DFT results

Within MACE-MPA-0 (machine-learned potential), Au2Cu2InSn in I4mm is found to have an average volume per atom of 18.7 Å^3/atom.

Measurements on Sc2Si2O7 (C2/m) find a volume of 11.47 Å³/atom (diffraction). Within GGA-PBEsol, thortveitite (scandium disilicate) is found to have an average volume per atom of 11.5 Å^3/atom.